First-principles data

In$_3$GaS$_4$ (space group Pm)
functional: PET-OMat-S+D3(BJ) (machine-learned potential)
formation energy per atom: -0.6 eV per atom

Bi$_2$As$_2$Se$_3$Te$_3$ (space group Pm)
functional: PET-OMAD-S+D3(BJ) (machine-learned potential)
formation energy per atom: -0.2 eV per atom

MgZn$_2$O$_3$ (space group P3m1)
functional: DFT (PBE)
formation energy per atom: -1.8 eV per atom

Sn$_2$AsPCl$_2$ (space group Pm)
functional: r2SCAN+D3(BJ)
formation energy per atom: -0.5 eV per atom

SnSi$_2$O$_6$ (space group C2)
functional: PBE+D2
remark: doubtful: it includes the strain energy of another functional's geometry
formation energy per atom: -2.3 eV per atom

VMoGe$_4$ (space group P2$_1$/m)
functional: PW91
remark: doubtful: it includes the strain energy of another functional's geometry
formation energy per atom: -0.1 eV per atom

TiTaNbC3 (space group I4mm)
functional: PET-MAD-S 1.6 (machine-learned potential)
formation energy per atom: -0.9 eV per atom

Hf$_3$Ta$_2$WN$_6$ (space group P$\bar{6}$)
functional: DFT (PBE)
formation energy per atom: -1.2 eV per atom

GaAl$_3$PSb$_2$As (space group Pm)
functional: r2SCAN meta-GGA
formation energy per atom: -0.4 eV per atom

Mn$_2$S$_3$O (space group Pmn2$_1$)
functional: DFT (PBEsol)
remark: not the ground state
formation energy per atom: -0.8 eV per atom

Sb2SeTe2 (space group R3m), sheet, 1 layer
functional: MACE-MPA-0+D3(BJ) (machine-learned potential)
formation energy per atom: -0.1 eV per atom

Sn$_4$GeCSi$_{10}$ (space group Pm)
functional: SCAN
remark: doubtful: it includes the strain energy of another functional's geometry
formation energy per atom: 0.2 eV per atom

FeNi (space group P$\bar{6}$m2)
functional: DFT (PBE)
formation energy per atom: 0.0 eV per atom

C49 titanium disilicide (space group Cmcm)
functional: DFT (PBEsol)
remark: doubtful: it includes the strain energy of another functional's geometry
formation energy per atom: -0.7 eV per atom
expt.: TiSi2 (Fddd): formation enthalpy = -170.9 kJ/mol (powder, high-temperature calorimetry)

Mg3CdH2F6 (space group C2/m)
functional: DFT (PBEsol)
formation energy per atom: -2.4 eV per atom

HfZr$_2$N$_3$ (space group I4/mmm)
functional: DFT (PBEsol)
remark: doubtful: it includes the strain energy of another functional's geometry
formation energy per atom: -2.0 eV per atom

MgCdCl4 (magnesium cadmium chloride) (space group C2/m), freestanding sheet, 1-layer slab
functional: optB86b-vdW
remark: doubtful: it includes the strain energy of another functional's geometry
formation energy per atom: -1.6 eV per atom

AgInBi (space group Imm2)
functional: DFT (PBEsol)
formation energy per atom: 0.1 eV per atom

kesterite-type copper zinc germanium selenide
functional: MACE-MPA-0 (machine-learned potential)
formation energy per atom: -0.4 eV per atom

In$_2$GaAlO$_6$ (space group P$\bar{6}$m2)
functional: DFT (PBEsol)
formation energy per atom: -2.1 eV per atom

Ti4CN3 (space group C2/m)
functional: rev-vdW-DF2
remark: doubtful: it includes the strain energy of another functional's geometry
formation energy per atom: -1.7 eV per atom

Hf$_3$Ge$_3$N$_8$ (space group Imm2)
functional: RPBE
remark: doubtful: it includes the strain energy of another functional's geometry
formation energy per atom: -0.6 eV per atom

Cd$_2$ZnSeTe$_2$ (space group Imm2)
functional: PET-OMat-S (machine-learned potential)
formation energy per atom: -0.5 eV per atom

Ta$_2$NbN$_3$ (space group P$\bar{6}$2m)
functional: optB88-vdW
remark: doubtful: it includes the strain energy of another functional's geometry
formation energy per atom: -1.5 eV per atom

Ga5Al3N3SbAs4 (space group P3m1)
functional: PBE+D2
remark: doubtful: it includes the strain energy of another functional's geometry
formation energy per atom: -0.2 eV per atom

TiPtSe$_2$Te$_2$ (space group Pm), 2D sheet, 1 layer thick
functional: r2SCAN+rVV10
remark: doubtful: it includes the strain energy of another functional's geometry
formation energy per atom: -0.6 eV per atom

In$_2$Ga$_3$AlAs$_6$ (space group Cm)
functional: DFT (PBEsol)
formation energy per atom: -0.3 eV per atom

chlorargyrite (silver chloride)
functional: PET-OMat-S (machine-learned potential)
formation energy per atom: -0.6 eV per atom
expt.: formation enthalpy = -127 kJ/mol (298.15 K)

h-TiAl$_2$
functional: r2SCAN+D3(BJ)-ATM
formation energy per atom: -0.5 eV per atom

LiPd$_2$Sn (space group Fm$\bar{3}$m)
functional: r2SCAN meta-GGA
formation energy per atom: -0.7 eV per atom

Ti$_2$GaSeS$_2$ (space group C2)
functional: DFT (PBEsol)
formation energy per atom: -0.9 eV per atom

InScO$_3$ (space group R3c)
functional: r2SCAN meta-GGA
remark: doubtful: it includes the strain energy of another functional's geometry
formation energy per atom: -2.8 eV per atom